Computed values

## Pb5SSe2Te2 [R3m]
PET-MAD-S 1.6 (machine-learned potential) results
min. optical phonon freq. at Γ (imag. as negative): 26.68 cm⁻¹

## rock-salt CaSe [Fm-3m], (110) surface, 6.3 Å film
DFT-PBEsol results
electron affinity (EA): 2.82 eV
lab value: CaSe (Fm-3m): electron affinity 2.32 eV (temperature dependence of conductivity and thermionic emission)

## wurtzite aluminium nitride [P63mc]
DFT-r2SCAN results
G_VRH: 132.8 GPa
Young's modulus E in the Hill approximation: 329.1 GPa
elastic stiffness c11: 408.6 GPa
elastic stiffness c12: 138.3 GPa
elastic stiffness c13: 105.0 GPa
elastic stiffness c33: 384.7 GPa
lab value: shear modulus 127 GPa (ceramic, hot pressed, 1% porosity), Young's modulus 350 GPa (hexagonal, ceramic), C11 410.5 GPa (single crystal, 300 K), C12 145 GPa (wurtzite), C13 99 GPa, C33 389 GPa (wurtzite, 298 K)

## AgBi2S3Br [P21/m], (010) face, 10.0 Å thick film
rSCAN results
calculated band gap E_g: 1.35 eV

## NbBiCl [P3m1], two-dimensional (2D) nanosheet, 2 ML
DFT (LDA) results
remark: doubtful: the differences between the cells may be largely numerical noise or rounding
electronic density of states near the Fermi level (within about 0.2 eV): 0.569 states/eV per atom

## YSc2AlN4 [Pmm2]
DFT-r2SCAN results
average distance from Al to its 6 nearest neighbors: 2.220 Å

## nickeline (nickel monoarsenide) [P63/mmc], (11-20) face, 5.5 Å thick film
DFT-PBE results
electronic density of states near the Fermi level (within about 0.4 eV): 0.670 states/eV per atom

## Ga4AlAs5 [Cm], (010) surface, 8.0 Å film
DFT-r2SCAN results
calculated band gap E_g: 1.27 eV
lab value: Al0.2Ga0.8As (alloy, F-43m): band gap 1.7 eV (film, host layers of quantum well solar cell)

## Cd5Se4Te [I-4m2]
TPSS results
calculated minimum vertical band gap: 0.576 eV
lab value: CdSe0.8Te0.2 (alloy, P63mc): band gap 1.56 eV (film, optical absorption)

## tiemannite (mercury(II) selenide), (110) face, 11.1 Å thick film
DFT-PBEsol results
IP: 5.34 eV
lab value: HgSe (F-43m): ionisation energy 5.8 eV (photoelectric threshold)

## scheelite-type yttrium vanadate [I41/a], (001) face, 5.6 Å thick film
DFT-PBEsol results
IP: 7.33 eV

## MoGeSi [I4mm]
MACE-MPA-0 (machine-learned potential) results
remark: without LO-TO splitting
top zone-centre optical mode: 317 cm⁻¹

## GaAl3N2As2 [R3m], neutral Ga on the As site (next to 4 Al), 32 atoms per supercell
DFT-PBEsol results
average nearest-neighbor outward relaxation at the defect site: 0.019 Å
maximum host-atom displacement: 0.095 Å

## FeGa [Pm-3m], (110) face, 10.2 Å thick film
DFT (LDA) results
remark: doubtful
electron work function: 4.78 eV

## CoAgAl2 [P4/mmm], (110) face, 4.0 Å thick film
DFT (LDA) results
remark: doubtful: it includes the strain energy of another functional's geometry
surface energy per unit area: 1.79 J/m^2

## Hf2WTi2C5 [R3m], B-for-C substitution (site 1 of 5), 20% B-doped
WC results
electronic density of states near the Fermi level (within about 0.4 eV): 0.302 states/eV per atom

## Ta2WN3 [P-62m], (10-10) face, 8.9 Å thick film
DFT-PBEsol results
avg. NN distance r_NN: 2.013 Å
distance between the top and bottom atomic planes of the slab: 7.914 Å
minimum atomic pair distance r_min: 1.944 Å

## Ni3RuAl4 [Im-3m]
DFT-PBEsol results
crystal density: 6.589 g/cm^3
avg. NN distance r_NN: 2.507 Å
lattice parameter along the a axis: 5.790 Å
average distance from Ru to its 8 nearest neighbors: 2.507 Å
average distance from Ni to its 8 nearest neighbors: 2.507 Å

## Hg4ZnSeTe4 [R3m]
DFT-PBEsol results
ΔE_f: -0.19 eV/atom

## ScVSi4 [F222], (110) face, 4.1 Å thick film
DFT-r2SCAN results
calculated band gap E_g: 0.00 eV

## AlGa3P4 [P-42m], C-for-P substitution, +2.4% biaxial strain in the (001) plane, 1/16 doping
DFT-PBEsol results
substitution energy E_sub: 2.82 eV

## CuAu-ordered AlGaAs2 [P-4m2]
DFT-PBE results
lattice parameter along the a axis: 4.062 Å
c-axis lattice parameter: 5.723 Å

## PtPdSe2S2 [P21/c], (001) face, 11.2 Å thick film
DFT-PBEsol results
surface energy per unit area: 0.74 J/m^2

## WHfMo2Se8 [Pmm2]
SCAN results
remark: doubtful: it includes the strain energy of another functional's geometry
ΔE_f: -0.71 eV/atom